Computed values

compound & symmetry & case & functional & average volume per atom [A^3/atom] & lab value \\
\hline
Fe$_2$HfO$_4$ & Fd-3m, cubic & - & GGA-PBE & 12 & - \\
AlBSb2 & Amm2 & - & DFT-LDA & 22 & - \\
INa & Fm-3m, cubic & - & GGA-PBEsol & 33 & volume = 33.90 Å³/atom (diffraction) \\
orthorhombic Ag$_3$Sn & - & [001] axis strained uniaxially by +1.6% & DFT-LDA & 18 & unstrained Ag3Sn (Pmmn): volume = 18.49 Å³/atom (diffraction) \\
Ga$_4$P$_3$Sb & Amm2, orthorhombic & - & GGA-PBE & 23 & - \\
MoO$_6$Re & P4/mmm, tetragonal & (001) in-plane biaxial strain of +1.6% & PET-OMat-S (machine-learned potential) & 14 & - \\
Hf$_3$O$_8$Sn & Immm, orthorhombic & - & r2SCAN+D3(BJ) & 12 & - \\
AuNi$_5$Sn$_2$ & Amm2, orthorhombic & - & GGA-PBEsol & 13 & - \\
rock-salt TiN & Fm-3m & +1.5% uniaxial strain along [001] & MEAM (force field) & 10 & unstrained TiN (Fm-3m): volume = 9.49 Å³/atom (diffraction) \\
S$_5$TaV & I4mm, tetragonal & at 4 GPa & r²SCAN & 29 & - \\
Sc2HfGeO7 & Cmc21 & - & GGA-PBE & 12 & - \\
GaGe & I-4m2, tetragonal & - & GGA-PBEsol & 18 & - \\
LiNa2SbI6 & P4/m & - & SevenNet-l3i5+D3(BJ) (machine-learned potential) & 37 & - \\
CaTiO3 & P4mm & - & PBE+U & 12 & CaTiO3 (Pnma): volume = 11.17 Å³/atom (298 K, diffraction) \\
tetragonal AuCl$_3$Cs perovskite & - & [001] axis strained uniaxially by +0.8% & GGA-PBEsol & 29 & unstrained AuCl3Cs (I4/mmm): volume = 30.49 Å³/atom (diffraction) \\
γ-CMo & P-6m2, hexagonal & at 12 GPa & GGA-PBE & 10 & - \\